Calculated properties

With rev-vdW-DF2, we obtain for niobium tetrabromide (#12) a V/N of 29 A^3/atom. Experiment gives it a volume of 28.93 Å³/atom (298 K, diffraction).
With MACE-MPA-0 (machine-learned potential), we obtain for Co3 Fe1 Pt4 (#115) (biaxially strained by +1.5% in the (001) plane) a V/N of 14 A^3/atom.
Calculations on Ir1 Pt3 Si4 (#6) with GGA-PBE yield a V/N of 15 A^3/atom.
With EAM (force field), we obtain for Al5 Ni3 (#123) (biaxially strained by +2% in the (001) plane) (remark: doubtful: it relaxed to a cell whose proportions differ from the given one's by over 8%) a V/N of 13 A^3/atom.
Calculations on Cd3HgS2Se2 (Cm) with PET-OMat-S (machine-learned potential) yield a V/N of 28 A^3/atom.
With GFN1-xTB (tight binding), we obtain for Co1 Nb3 S6 (#182) (biaxially strained by +1.5% in the (0001) plane) a V/N of 16 A^3/atom.
Calculations on h-BN (P63/mmc) (+1.5% uniaxial strain along [1-100]) with rVV10 yield a V/N of 9 A^3/atom. When unstrained BN (P63/mmc) is measured, the volume is 9.04 Å³/atom (diffraction).
Calculations on Al5 Ga3 N8 (#156) (P3m1 ordering, 25% unlike pairs) with PET-MAD-S 1.6 (machine-learned potential) yield a V/N of 11 A^3/atom.
With DFT-LDA, we obtain for Ge2 In1 Te5 Y1 (#156) a V/N of 29 A^3/atom.
Calculations on Au1 In1 O1 (#67) with GGA-PBE yield a V/N of 22 A^3/atom.
Calculations on rutile titanium dioxide (#136) with DFT-LDA yield a V/N of 10 A^3/atom. When TiO2 (P42/mnm) is measured, the volume is 10.40 Å³/atom (diffraction).
Calculations on GeSi2N4 (P21/m) (-0.5% uniaxial strain along [001]) with GFN1-xTB (tight binding) yield a V/N of 12 A^3/atom.
With rSCAN, we obtain for molybdenum (#229) a V/N of 16 A^3/atom. When it is measured, the volume is 15.57 Å³/atom (diffraction).
With MACE-MPA-0 (machine-learned potential), we obtain for Ga5AlN6 (R3) (-1.6% uniaxial strain along [0001]) a V/N of 11 A^3/atom.
With PET-OMat-S (machine-learned potential), we obtain for C4 Ge1 Si4 Sn1 (#156) a V/N of 13 A^3/atom.
With GGA-PBE, we obtain for Be3 O3 Se1 Zn1 (#6) (+1.5% uniaxial deformation along [100]) a V/N of 11 A^3/atom.